Task: estimate the PBEsol result for neutral antisite rhodium on the tantalum sublattice in Ta-Rh-Ni compound TaRh₂Ni [P4/mmm, no. 123] (pure-element reservoirs, 32-atom supercell).
Answer: formation energy 3.23 eV

Task: estimate the r2SCAN result for laurionite-type BaHOCl (remark: doubtful: this method may have relaxed the cell to another structure than the given one).
Answer: lattice constant a 7.386 Å, lattice constant b 4.743 Å, lattice constant c 8.251 Å, density 4.361 g/cm³ and mean distance to the nearest neighbour 1.727 Å
Measurements on BaHOCl (Pnma) find a = 7.39, b = 4.437, c = 9.139 Å (295 K, X-ray diffraction, on the paper's own axes).

Task: estimate the PBEsol result for the neutral hydrogen interstitial in strontium lanthanum silver germanide SrLaAg₂Ge₂ [P3̄m1, no. 164] (pure-element reservoirs, 24-atom supercell).
Answer: formation energy -0.49 eV

Q: What does PET-OMat-S (machine-learned potential) give for Pb8 S3 Se3 Te2 [F222, no. 22] (remark: doubtful: the cell and its end members may not have kept one structure)?
A: The energy of mixing from Pb4Se3Te and Pb4S3Te in the Fmmm structure is 11.48 meV/atom.

Task: estimate the BEEF-vdW result for the (100) facet of zirconium titanium silicide ZrTiSi [P4/nmm, no. 129] (slab thickness = 5.6 Å).
Answer: computed band gap 0.00 eV

Task: estimate the N12 result for cadmium on the indium site in Mg-Zn-In compound Mg₅Zn₂In [Fmmm, no. 69] (1 in every 4 substituted) (remark: doubtful: it includes the strain energy of another functional's geometry).
Answer: substitution energy 0.03 eV

Q: What does r2SCAN give for Cd1 S2 Te1 Zn2 (112̄0) [P3m1, no. 156] (slab thickness = 6.1 Å)?
A: The surface energy is 0.37 J/m2.

Task: estimate the r2SCAN result for selenium on the tellurium site (next to 4 Ba and 2 La) in barium lanthanum telluride BaLaTe₂ [P4/mmm, no. 123] (1 in every 16 substituted).
Answer: density of states within about 0.4 eV of the Fermi level 0.546 states/eV per atom

Task: estimate the r2SCAN result for tungsten on the germanium site in D019 Mn₃Ge (1 in every 6 substituted).
Answer: lattice constant a 5.371 Å, lattice constant c 4.370 Å, mean distance from the doped site to its 12 nearest neighbours 2.697 Å and change in volume per atom -2.894 %

Task: estimate the SevenNet-l3i5 (machine-learned potential) result for a neutral oxygen vacancy (next to 2 Al, 1 Cu and 1 In) in copper indium aluminum oxide Cu₂InAlO₄ [Pmma, no. 51] (pure-element reservoirs, 32-atom supercell).
Answer: formation energy 3.86 eV

Q: What does HISS give for the (110) facet of Ni-Cu compound NiCu₃ [P4/mmm, no. 123] (slab thickness = 3.5 Å)?
A: The magnetic moment is 0.22 μB/atom.

Task: estimate the HSE06 result for Ge3 Se3 Sn1 Te1 (010) [Cm, no. 8] (slab thickness = 6.1 Å).
Answer: computed smallest direct gap 1.432 eV

Q: What does HSE06 give for gallium on the germanium site in magnesium orthogermanate (Mg₂GeO₄) [Fd3̄m, no. 227] (1 in every 8 substituted) (remark: doubtful: the cells may be in different spin or electronic states, so their differences needn't come from the stated change)?
A: The computed widest gap near the Fermi level is 5.120 eV and the computed gap between filled and empty levels is 0.000 eV.
When Mg2GeO4 (spinel, Fd-3m) is measured, the optical gap is 5.1 eV (film, spectroscopic ellipsometry).

Q: What does HSE06 give for zinc on the gallium site in sodium hexafluorogallate (Na₃GaF₆) [R3̄, no. 148] (1 in every 4 substituted)?
A: The computed widest gap near the Fermi level is 6.486 eV, the computed gap between filled and empty levels is 1.171 eV, the net spin moment of the cell is 1 μB and the largest spin moment on one atom is 0.272 μB.

Task: estimate the r²SCANh result for arsenic on the sulfur site in magnesium zinc sulfide MgZnS₂ [P4̄m2, no. 115] (1 in every 16 substituted).
Answer: computed widest gap near the Fermi level 1.702 eV, computed gap between filled and empty levels 1.442 eV, net spin moment of the cell 1 μB and largest spin moment on one atom 0.391 μB

Q: What does PBEsol give for Sb substituting for S in Li2CuAsS4 [I-42m] (1 in 20)?
A: The net spin moment of the cell is 1 μB and the largest spin moment on one atom is 0.269 μB.

Task: estimate the DSH result for Cd1 Cl6 Sb1 Tl1 [P312, no. 149].
Answer: computed widest gap near the Fermi level 4.697 eV and computed gap between filled and empty levels 4.697 eV

Task: estimate the HSE06 result for the Ag-Cu-In compound Ag₃CuIn [Pnma, no. 62] (remark: doubtful: it includes the strain energy of another functional's geometry).
Answer: formation energy -0.02 eV/atom

Task: estimate the r2SCAN result for the (110) surface of Cu2CdSiS2Te2 [Fmm2] (8.6 Å film).
Answer: computed smallest direct gap 0.689 eV

Task: estimate the PET-OMat-S (machine-learned potential) result for neutral antisite lanthanum on the yttrium sublattice (site 1 of 2) in La-Y-In compound La₁₂Y₃In [P4/mmm, no. 123] (pure-element reservoirs, 32-atom supercell).
Answer: formation energy 0.01 eV

Task: estimate the r2SCAN result for the Co-Ni-Al compound CoNi₅Al₉ [R3, no. 146].
Answer: formation energy -0.61 eV/atom

Q: What does PBEsol give for a neutral germanium vacancy in barium ruthenium iridium germanide BaRuIrGe₂ [I4̄m2, no. 119] (pure-element reservoirs, 25-atom supercell)?
A: The formation energy is 3.89 eV.

Q: What does LDA give for the zinc cadmium mercury telluride ZnCdHg₂Te₄ [P4̄2m, no. 111] (remark: doubtful: it includes the strain energy of another functional's geometry)?
A: The energy of mixing from ZnHg3Te4 and ZnCd3Te4 in the P-43m structure is 1.637 meV/atom.

Q: What does PET-OMat-S+D3(BJ) (machine-learned potential) give for magnesium tungsten oxide (MgWO₄) [C2/c, no. 15]?
A: The shear modulus (Hill average) is 42.34 GPa, the Young's modulus (Hill average) is 101.6 GPa and the Poisson's ratio (Hill average) is 0.200.

Task: estimate the r2SCAN result for the beryllium zinc mercury telluride BeZn₂Hg₂Te₅ [P1, no. 1].
Answer: formation energy -0.38 eV/atom

Q: What does HSE06 give for the (010) facet of scandium bismuth oxide ScBi₃O₆ [P2₁/c, no. 14] (slab thickness = 9.2 Å)?
A: The computed band gap is 3.25 eV.

Task: estimate the r2SCAN result for manganese on the iridium site in titanium iridium silicide Ti₂IrSi₂ [C2/m, no. 12] (1 in every 6 substituted).
Answer: substitution energy 1.40 eV

Task: estimate the r2SCAN result for Ag1 O2 Sb1 [P2₁/m, no. 11].
Answer: bulk modulus 35 GPa

Q: What does PBEsol give for a neutral copper vacancy in a sheet of copper(II) sulfate (CuSO₄) (supercell of 24 atoms)?
A: The electron affinity is 7.28 eV.

Task: estimate the SevenNet-l3i5 (machine-learned potential) result for the neutral lithium interstitial in Br1 Cl1 P2 Sr4 [P2/m, no. 10] (pure-element reservoirs, 32-atom supercell).
Answer: formation energy 0.27 eV

Q: What does rVV10 give for antimony phosphide (SbP) [P1̄, no. 2]?
A: The density of states within about 0.4 eV of the Fermi level is 0.226 states/eV per atom.

Q: What does PBEsol give for the (001) facet of manganese cobalt silicide Mn₃CoSi [P2₁3, no. 198] (slab thickness = 9.0 Å) (remark: doubtful: the cells may differ in a second way, such as a distortion that only some of them made, so their differences needn't come from the stated change)?
A: The mean distance to the nearest neighbour is 2.273 Å, the distance between the film's outermost nuclei is 8.286 Å and the shortest distance between two atoms is 2.227 Å.